Formula; Symmetry; System; Functional; Theoretical band-gap energy [eV]; measured
hexagonal NbPdGe; P6₃/mmc, hexagonal; -; HSE06 hybrid DFT; 0.00; -
Cd4HgSTe4; R3m; -; HISS; 1.05; -
Cd3Zn2Se3STe; Cm; +2% uniaxial strain along [010]; HSE06 hybrid DFT; 1.41; -
rhombohedral CuSiTe₃; R3̄, rhombohedral; -; rVV10; 0.00; -
tetragonal Mo₃IrPt₂; P4/mmm, tetragonal; -; HSE06 hybrid DFT; 0.00; -
tetragonal RuWCN; I4₁md, tetragonal; on the lattice of TiWCN; HSE06 hybrid DFT; 0.00; -
orthorhombic RhAsO₄; Cmmm, orthorhombic; on the lattice of RhSbO4; MS-PBEl; 0.00; -
Zr2Ni2Sn; Cmmm; +0.75% biaxial strain in the (010) plane; HSE06 hybrid DFT; 0.00; -
cubic ordered K₀.₅Li₁.₅O; Pn3̄m, cubic; -; DSH; 5.65; -
chalcopyrite AgGaS₂; -; -; MS-PBEl; 1.40; band gap 2.75 eV (298 K)
orthorhombic ordered Cd₀.₅Mg₀.₅S; Pmn2₁, orthorhombic; +2.4% uniaxial strain along [001], other dimensions held; optB88-vdW; 1.75; -
Cu2SiS3; Imm2; -; HSE06 hybrid DFT; 1.22; Cu2SiS3 (Cc): band gap 2.56 eV (powder)
monoclinic CsRb₂InBr₃Cl; Pm, monoclinic; -0.8% biaxial strain in the (001) plane; sX-LDA; 3.63; -
tetragonal CuAg₈; I4/mmm, tetragonal; -; LDA+SOC; 0.00; -
orthorhombic HfAu₄Ga; Cmmm, orthorhombic; -; DFT (PBEsol); 0.00; -
rhombohedral ordered Mg₀.₅Zn₀.₅O; R3m, rhombohedral; -1.5% uniaxial strain along [11-20]; r2SCAN meta-GGA; 2.18; Mg0.5Zn0.5O (alloy): band gap 4.5 eV (film)
Be4ZrTi; Immm; -1% biaxial strain in the (001) plane; HSE06 hybrid DFT; 0.00; -
tetragonal CsCd₂GaSe₄; I4̄2m, tetragonal; -; DD-r2SCANH; 1.37; -
Ru3Pt; Pm-3m; on the lattice of Fe3Pt; HSE06 hybrid DFT; 0.00; -
monoclinic BaSiSe₃; C2/m, monoclinic; -; HSE06 hybrid DFT; 3.15; -
Co7In; Fm-3m; on the lattice of Rh7In; r2SCAN meta-GGA; 0.00; -
AlN; -; -; PBE0; 6.34; band gap 6.02 eV (298 K, direct)
tetragonal Y₂O₂Te; I4/mmm, tetragonal; +1.6% biaxial strain in the (110) plane; r2SCAN meta-GGA; 1.39; -
Ru2PtAl3; Cmmm; at 1.5 GPa; HSE03; 0.00; -
TaNbAs4; P1; -; r2SCAN+rVV10+SOC; 0.00; -
InGaPSb; P21/m; -; r2SCAN meta-GGA; 0.00; -
monoclinic RhScBr₆; C2, monoclinic; -; HSE06+D3; 3.03; -
SnGeSi6; P-42m; +2.4% biaxial strain in the (001) plane, other dimensions held; WC; 0.20; -
tetragonal ordered Cs₀.₅Rb₀.₅NaS; P4mm, tetragonal; -; HSE06 hybrid DFT; 3.34; -
tetragonal Cu₂IrZn; P4/mmm, tetragonal; -; optB88-vdW; 0.00; -
orthorhombic PdPtSi₂; Pmn2₁, orthorhombic; -; HSE06 hybrid DFT; 0.00; -
tetragonal ordered TaVSi₂Sb₁.₅P₀.₅; I4mm, tetragonal; -; HISS; 0.00; -